| Formula | Space group | System | expt. | Theory | Remark | Highest Γ-point phonon frequency [cm^-1] |
|---|---|---|---|---|---|---|
| intermetallic VRu₂ | Immm | - | - | GGA-PBEsol | without LO-TO splitting | 238 |
| Cs4BeSb2 | R-3m | - | - | SG4 | without LO-TO splitting | 704 |
| Mg₂CdZnS₄ (magnesium cadmium zinc sulfide) | P4̄m2 | - | - | r2SCAN+D4 | without LO-TO splitting | 412 |
| CaCu₂Si₂N | I4/mmm | - | - | GGA-PBEsol | without LO-TO splitting | 987 |
| BaMgS₂ (barium magnesium sulfide) | Cmcm | - | - | SOGGA | without LO-TO splitting | 410 |
| intermetallic V₃Cu | Cmmm | at 5 GPa | - | GGA-PBEsol | without LO-TO splitting | 299 |
| BaSrIn₄S₄Se₄ | C222 | at 4 GPa | - | HSE | without LO-TO splitting | 368 |
| Rb2SCl4I2 | I4/mmm | - | - | r2SCAN+D4 | without LO-TO splitting | 280 |
| YSc₂In₂N₅ (yttrium scandium indium nitride) | Cm | +3% biaxial strain in the (001) plane | - | r²SCAN | without LO-TO splitting | 615 |
| intermetallic Ti₃Pt | Pm3̄n | +2% biaxial strain in the (111) plane, other dimensions held | - | MEAM (force field) | without LO-TO splitting | 352 |
| intermetallic CoNiAgIr | Pmm2 | -1% uniaxial strain along [010] | - | GGA-PBEsol | without LO-TO splitting | 266 |
| intermetallic MoCu₂Ni | P4/mmm | - | - | MACE-MPA-0 (machine-learned potential) | doubtful: it relaxed to a cell whose proportions differ from the given one's by over 8%; without LO-TO splitting | 230 |
| Cd₂Ga₂S₅ (cadmium gallium sulfide) | P3̄m1 | on the lattice of Mg2Ga2S5 | - | PET-OMAD-S+D3(BJ) (machine-learned potential) | without LO-TO splitting | 463 |
| 2H-copper(I) aluminate | - | -2.4% biaxial strain in the (11-20) plane | unstrained CuAlO2 (delafossite, R-3m): highest zone-centre phonon = 767 cm⁻¹ (powder, Raman spectroscopy) | GGA-PBEsol | without LO-TO splitting | 871 |
| RbInF₂Cl₂ | P4/mmm | - | - | PET-MAD-S 1.6 (machine-learned potential) | without LO-TO splitting | 515 |
| strontium indate | P2₁ | - | - | r²SCAN | without LO-TO splitting | 649 |
| scheelite calcium tungsten oxide | - | +1.5% biaxial strain in the (001) plane | unstrained CaWO4 (I41/a): highest zone-centre phonon = 911 cm⁻¹ (room-temperature Raman scattering) | r²SCAN | without LO-TO splitting | 920 |
| intermetallic NiPt₃ | Pmmm | on the lattice of NiCu3 | - | EAM (force field) | without LO-TO splitting | 291 |
| Ti4TaAg3 | P4/mmm | - | - | r²SCAN | without LO-TO splitting | 238 |
| MgCrTeO₆ | P312 | - | - | HSE | without LO-TO splitting | 718 |
| tau-MnAl | P4/mmm | - | - | LDA | without LO-TO splitting | 353 |
| LiZnP | F-43m | - | highest zone-centre phonon = 363 cm⁻¹ (Raman scattering) | AM05 | without LO-TO splitting | 389 |
| HgZn₃Se₂Te₂ | P3m1 | - | - | PET-MAD-S 1.6 (machine-learned potential) | without LO-TO splitting | 217 |
| vanadium ditelluride | P3̄m1 | - | - | r2SCAN+rVV10 | without LO-TO splitting | 262 |
| Ag₂HgSnS₂Se₂ | Fmm2 | -2.4% biaxial strain in the (001) plane | - | GGA-PBEsol | without LO-TO splitting | 314 |
| intermetallic Mo₃Ir | Pm3̄n | - | - | BEEF-vdW | without LO-TO splitting | 262 |
| TiNbMoSi₅ (titanium niobium molybdenum silicide) | P4/mmm | - | - | GGA-PBEsol | without LO-TO splitting | 350 |
| intermetallic YScZnIn | F4̄3m | - | - | SevenNet-l3i5 (machine-learned potential) | without LO-TO splitting | 141 |
| Bi₂TeO₆ | Ccce | - | - | r²SCAN | without LO-TO splitting | 770 |
| intermetallic Ca₂CdNi₂ | Immm | - | - | GGA-PBEsol | without LO-TO splitting | 215 |
| intermetallic Ag₅Cu₃ | P4/mmm | +1.5% uniaxial strain along [110], other dimensions held | - | GGA-PBEsol | without LO-TO splitting | 226 |
| ZnSiAs2 | R3m | - | - | PET-MAD-S 1.6 (machine-learned potential) | without LO-TO splitting | 451 |